Computed values

[r2SCAN] Al₆N₃P₂As (Pmm2), under an applied pressure of 8 GPa: electronic DOS in a window of about ±0.4 eV centered on the Fermi energy = 0.101 states/eV per atom
[PBEsol] Sc₂Al₆AsP₃ (Amm2) (remark: doubtful: it relaxed to a cell whose proportions differ from the given one's by over 8%): electronic DOS in a window of about ±0.4 eV centered on the Fermi energy = 0.412 states/eV per atom
[r²SCAN-L] Ba₃Fe₂PbO₉ (P-3m1): electronic DOS in a window of about ±0.4 eV centered on the Fermi energy = 0.176 states/eV per atom, spin polarization near E_F = 15.64 %, largest on-site spin moment = 3.186 μB
[rev-vdW-DF2] VMo2TaSe8 (P3m1), on the lattice of VMo2TaS8: electronic DOS in a window of about ±0.4 eV centered on the Fermi energy = 0.394 states/eV per atom, spin polarization near E_F = -4.55 %, largest on-site spin moment = 0.605 μB
[PBEsol] YNi₄B (P6/mmm), under an applied pressure of 10 GPa: electronic DOS in a window of about ±0.4 eV centered on the Fermi energy = 0.540 states/eV per atom
[HISS] Fe₈Co₄SiGe₃ (P-43m) (remark: doubtful: the cell isn't fully relaxed): electronic DOS in a window of about ±0.4 eV centered on the Fermi energy = 0.446 states/eV per atom, spin polarization near E_F = -55.45 %, largest on-site spin moment = 3.191 μB
[PBEsol+SOC] UPdBi₂ (P4/nmm): electronic DOS in a window of about ±0.4 eV centered on the Fermi energy = 1.524 states/eV per atom, largest on-site spin moment = 1.696 μB, magnitude of the largest atomic orbital magnetic moment = 2.855 μB
[PBEsol] Mn₃Co₂PtNi₂ (Fmm2), biaxial ε_∥ = -2.4%, (001) plane (remark: doubtful): electronic DOS in a window of about ±0.4 eV centered on the Fermi energy = 1.157 states/eV per atom, largest on-site spin moment = 2.713 μB, strain energy = 15.91 meV per atom, average in-plane stress (σ_xx + σ_yy)/2 (tensile > 0) = -9.821 GPa
[vdW-DF-C09] Zr₄S₅Te₃ (Pm), lattice fixed to that of Pt₄S₅Te₃ (remark: doubtful: a control may not isolate what it is meant to, or may not be quite as described): electronic DOS in a window of about ±0.4 eV centered on the Fermi energy = 0.258 states/eV per atom
[PBEsol] Ni₅Ag₃In₄ (P3m1), under uniaxial strain of +3% in the [11-20] direction: electronic DOS in a window of about ±0.4 eV centered on the Fermi energy = 0.607 states/eV per atom, applied uniaxial stress (σ > 0 for tension) = 1.028 GPa
[rev-vdW-DF2] Lu2Br5 (P21/m), -3% uniaxial strain along [010] (remark: doubtful: the average over energy may be far from the value at the Fermi level itself, and can even change the other way): electronic DOS in a window of about ±0.4 eV centered on the Fermi energy = 0.357 states/eV per atom
[PBEsol] Ta₂MnAu₉ (P4/mmm) (remark: doubtful): electronic DOS in a window of about ±0.4 eV centered on the Fermi energy = 1.102 states/eV per atom
[vdW-DF-cx] TaNb2Si6 (C222): electronic DOS in a window of about ±0.4 eV centered on the Fermi energy = 0.313 states/eV per atom
[HSE06] Mg4NiPtS8 (C2/m), +1.6% uniaxial strain along [100] (remark: doubtful: the average over energy may be far from the value at the Fermi level itself, and can even change the other way): electronic DOS in a window of about ±0.4 eV centered on the Fermi energy = 0.147 states/eV per atom
[HSE06] Li₂MgNi₃H₉ (P-3m1), biaxial ε_∥ = +1.5%, (0001) plane: electronic DOS in a window of about ±0.4 eV centered on the Fermi energy = 0.109 states/eV per atom
[r2SCAN] MgV₂O₄ (Cmcm) (remark: not the ground state): electronic DOS in a window of about ±0.4 eV centered on the Fermi energy = 0.555 states/eV per atom, spin polarization near E_F = 95.55 %, largest on-site spin moment = 1.614 μB [experimental value: MgV2O4 (tetragonally distorted spinel, I-4m2): ordered moment 0.47 μB (for V, neutron diffraction)]
[HLE17] Hf₂Ir₂Co₂InGa (P-4m2), P-4m2 configuration, 100% heteroatomic pairs: electronic DOS in a window of about ±0.4 eV centered on the Fermi energy = 0.334 states/eV per atom, spin polarization near E_F = 71.95 %, largest on-site spin moment = 1.328 μB
[r²SCAN+rVV10] C10H8Br2F2Sb2Pd (P-1): electronic DOS in a window of about ±0.4 eV centered on the Fermi energy = 0.153 states/eV per atom
[PBEsol] Ti2FeIr2CuGa2 (I222): electronic DOS in a window of about ±0.4 eV centered on the Fermi energy = 0.380 states/eV per atom, E_rel (reference: P-4m2 ordering, 100% unlike pairs) = 4.732 meV per atom
[AM05] Zr₆AlGa₂N₃ (C2/m): electronic DOS in a window of about ±0.4 eV centered on the Fermi energy = 0.381 states/eV per atom
[HISS] Mn2FePtNi8 (Cm), -1.6% biaxial strain in the (100) plane: electronic DOS in a window of about ±0.4 eV centered on the Fermi energy = 0.183 states/eV per atom, spin polarization near E_F = 9.22 %, largest on-site spin moment = 3.998 μB
[PBEsol] Fe₂Cu₄Al₅In₃ (C2): electronic DOS in a window of about ±0.4 eV centered on the Fermi energy = 0.543 states/eV per atom, spin polarization near E_F = -20.14 %, largest on-site spin moment = 0.465 μB
[PBEsol] Ta2Co8NiGa (P3m1): electronic DOS in a window of about ±0.4 eV centered on the Fermi energy = 1.342 states/eV per atom, spin polarization near E_F = -14.70 %, largest on-site spin moment = 1.265 μB
[HSE12s] Co₅Cu₇ (Cmmm): electronic DOS in a window of about ±0.4 eV centered on the Fermi energy = 0.261 states/eV per atom, spin polarization near E_F = -15.78 %, largest on-site spin moment = 2.475 μB
[PBEsol] Fe3Co4Ni5 (Pmm2), +1.5% biaxial strain in the (001) plane, other dimensions held: electronic DOS in a window of about ±0.4 eV centered on the Fermi energy = 0.923 states/eV per atom, spin polarization near E_F = -46.80 %, largest on-site spin moment = 2.725 μB, strain energy = 6.801 meV per atom, average in-plane stress (σ_xx + σ_yy)/2 (tensile > 0) = 6.913 GPa
[r2SCAN] Zr₄NiGa (P4/mcc), under an applied pressure of 12 GPa: electronic DOS in a window of about ±0.4 eV centered on the Fermi energy = 1.041 states/eV per atom
[MVS] Ti₂Rh₂Co₂ZnAl (Imma): electronic DOS in a window of about ±0.4 eV centered on the Fermi energy = 0.551 states/eV per atom
[PBEsol] TiCo6Al6 (Immm), -2% biaxial strain in the (001) plane: electronic DOS in a window of about ±0.4 eV centered on the Fermi energy = 1.087 states/eV per atom, spin polarization near E_F = -23.31 %, largest on-site spin moment = 0.391 μB, strain energy = 9.171 meV per atom, average in-plane stress (σ_xx + σ_yy)/2 (tensile > 0) = -6.442 GPa
[PBEsol] AgCuIn (P-6m2): electronic DOS in a window of about ±0.4 eV centered on the Fermi energy = 0.233 states/eV per atom
[HISS] TaNi3Si2 (C2/m): electronic DOS in a window of about ±0.4 eV centered on the Fermi energy = 0.347 states/eV per atom
[PBEsol] YSi₂ (C2/c), lattice fixed to that of NpSi₂: electronic DOS in a window of about ±0.4 eV centered on the Fermi energy = 0.438 states/eV per atom
[r2SCAN] Y₄CoRhPd (P2/m): electronic DOS in a window of about ±0.4 eV centered on the Fermi energy = 0.532 states/eV per atom, Voigt–Reuss–Hill shear modulus = 32.81 GPa, VRH Young's modulus = 86.97 GPa, ν_VRH = 0.325, longitudinal sound velocity v_l (polycrystalline) = 4.370 km s⁻¹, polycrystalline transverse sound velocity = 2.223 km s⁻¹